{"formula": "Sc5Ru", "sg": "C2/m", "xc": "GGA-PBEsol", "density of states within about 0.2 eV of the Fermi level [states/eV per atom]": 1.243, "shear modulus (Hill average) [GPa]": 36.27, "Young's modulus (Hill average) [GPa]": 92.35, "Poisson's ratio (Hill average)": 0.273, "longitudinal speed of sound in a polycrystal [km/s]": 5.230, "transverse speed of sound in a polycrystal [km/s]": 2.922}
{"formula": "FrAgF5", "sg": "C2/m", "case": "+2% biaxial strain in the (010) plane", "xc": "r²SCAN", "calculated band gap [eV]": 0.00}
{"formula": "Pb5Se4Te", "sg": "R-3m", "xc": "HISS", "remark": "doubtful", "electron effective mass [electron masses]": 0.15}
{"formula": "SiC2As4", "sg": "Pn-3m", "xc": "r²SCAN+SOC", "density of states within about 0.4 eV of the Fermi level [states/eV per atom]": 0.765}
{"formula": "Pt3Ni2In", "sg": "P4/mmm", "case": "on the lattice of Pt3Ni2Au", "xc": "MS0", "density of states within about 0.2 eV of the Fermi level [states/eV per atom]": 0.563, "spin polarisation near the Fermi level [%]": -46.07, "largest spin moment on one atom [μB]": 1.086}
{"formula": "CsMg4As3", "sg": "P4/mmm", "xc": "GGA-PBEsol", "elastic constant C13 [GPa]": 10.93, "elastic constant C33 [GPa]": 39.77, "elastic constant C44 [GPa]": 11.31, "Poisson's ratio (Hill average)": 0.224, "longitudinal speed of sound in a polycrystal [km/s]": 3.879, "transverse speed of sound in a polycrystal [km/s]": 2.314}
{"formula": "Rb2AgRhH6", "sg": "P-3m1", "xc": "r²SCAN", "remark": "without LO-TO splitting", "highest zone-center phonon [cm⁻¹]": 1828}
{"formula": "CaInSe2", "sg": "P4/mmm", "xc": "LDA", "elastic constant C13 [GPa]": 36.86, "elastic constant C33 [GPa]": 103.5, "elastic constant C44 [GPa]": 14.38, "Poisson's ratio (Hill average)": 0.324, "longitudinal speed of sound in a polycrystal [km/s]": 4.157, "transverse speed of sound in a polycrystal [km/s]": 2.122}
{"formula": "Tl2SnSTe2", "sg": "P3m1", "xc": "PET-OMAD-S (machine-learned potential)", "shear modulus (Hill average) [GPa]": 12.42, "Young's modulus (Hill average) [GPa]": 33.99, "elastic constant C11 [GPa]": 57.75, "elastic constant C12 [GPa]": 37.62, "elastic constant C13 [GPa]": 34.30, "elastic constant C33 [GPa]": 59.98}
{"formula": "HfZrGa2", "sg": "Amm2", "xc": "PET-OMAD-S (machine-learned potential)", "remark": "without LO-TO splitting", "highest zone-center phonon [cm⁻¹]": 247}
{"formula": "IrPt2", "sg": "Immm", "xc": "PET-OMat-S (machine-learned potential)", "lowest optical phonon at the zone centre (negative if imaginary) [cm⁻¹]": 97.22}
{"formula": "Si5Ge3Sn2", "sg": "R3m", "xc": "r²SCAN", "density of states within about 0.2 eV of the Fermi level [states/eV per atom]": 0.039}
{"formula": "beta-cristobalite-type GeO2", "sg": "I-42d", "case": "+2.4% uniaxial strain along [001]", "xc": "GGA-PBEsol", "volume [Å³ per atom]": 16.1, "measured": "unstrained GeO2 (P42/mnm): volume = 9.21 Å³/atom (diffraction)"}
{"formula": "Sr2CuGa", "sg": "R3m", "xc": "GGA-PBEsol", "calculated band gap [eV]": 0.00}
{"formula": "HfZr3Ag2", "sg": "P4mm", "xc": "vdW-DF3-opt1", "volume [Å³ per atom]": 20.5}
{"formula": "LaZrSi3", "sg": "P63/mmc", "xc": "GGA-PBEsol", "formation energy [eV per atom]": -0.75}
{"formula": "MgCdSTe", "sg": "P3m1", "case": "+1% uniaxial strain along [0001], other dimensions held", "xc": "r²SCAN", "lowest optical phonon at the zone centre (negative if imaginary) [cm⁻¹]": 42.72}
{"formula": "KSc2NbO6", "sg": "R3", "xc": "r²SCAN+D3(BJ)", "mean electronic relative permittivity": 4.234, "long-wavelength refractive index (mean over directions)": 2.058, "birefringence (extraordinary less ordinary index)": -0.061}
{"formula": "CeZrPd2Sb2", "sg": "C2/m", "case": "-1.5% uniaxial strain along [11-20]", "xc": "SevenNet-l3i5 (machine-learned potential)", "highest zone-centre vibration of the computed cell [cm⁻¹]": 179.3, "energy relative to the unstrained cell [meV/atom]": 1.476, "uniaxial stress, positive in tension [GPa]": -1.404}
{"formula": "Cd2Si2AsN3", "sg": "C2", "xc": "r²SCAN", "remark": "doubtful: it relaxed to a cell whose proportions differ from the given one's by over 8%", "hole mass (harmonic mean over directions) [m_e]": 0.611, "energy of mixing from CdSiAs2 and CdSiN2 in the I-42d structure [meV/atom]": 125.5}
{"formula": "BaMg2O3", "sg": "Immm", "case": "at 8 GPa", "xc": "HSE06", "calculated smallest direct gap [eV]": 5.151}
{"formula": "Ca2ZrO4", "sg": "Pbam", "xc": "r²SCAN+D3(BJ)-ATM", "volume [Å³ per atom]": 13.1}
{"formula": "La2PtRhP2", "sg": "P-6m2", "xc": "MS2", "calculated band gap [eV]": 0.00}
{"formula": "Y2Ag3", "sg": "I4/mmm", "case": "on the lattice of Sc2Ag3", "xc": "GAM", "remark": "without LO-TO splitting", "highest zone-center phonon [cm⁻¹]": 184}
{"formula": "PtPdNi2Si2", "sg": "P4mm", "xc": "PBEsol+DMFT", "largest lasting moment of a d shell in the paramagnet [μB]": 0.025, "largest instantaneous moment of a d shell [μB]": 0.951, "mass enhancement of the quasiparticles": 1.085}
{"formula": "Cu3AgBr4Cl4", "sg": "C2/m", "xc": "LDA", "density of states within about 0.4 eV of the Fermi level [states/eV per atom]": 0.942, "largest spin moment on one atom [μB]": 0.001}
{"formula": "Ge2SO3", "sg": "P21", "xc": "SevenNet-0 (machine-learned potential)", "shear modulus (Hill average) [GPa]": 18.40, "Young's modulus (Hill average) [GPa]": 43.17, "highest zone-centre vibration of the computed cell [cm⁻¹]": 819.3, "energy of mixing from GeO2 and GeS2 in the P41212 structure [meV/atom]": 55.53, "Poisson's ratio (Hill average)": 0.173, "longitudinal speed of sound in a polycrystal [km/s]": 3.678}
{"formula": "MgHfN2", "sg": "R-3m", "xc": "HSE06", "lowest optical phonon at the zone centre (negative if imaginary) [cm⁻¹]": 160.9}
{"formula": "MgCdPtO4", "sg": "Imma", "xc": "r²SCAN+D3(BJ)-ATM", "calculated band gap [eV]": 1.37}
{"formula": "Ca4N2HI", "sg": "R-3m", "xc": "PBEsol+D3", "calculated band gap [eV]": 1.98}
{"formula": "La2TeSeCl2", "sg": "Pmm2", "xc": "B3PW91", "calculated band gap [eV]": 3.40}
{"formula": "BaNiO3", "sg": "P63mc", "case": "-3% uniaxial strain along [11-20]", "xc": "r²SCAN", "remark": "doubtful", "volume [Å³ per atom]": 13.0, "measured": "unstrained BaNiO3 (P63mc): volume = 13.20 Å³/atom (diffraction)"}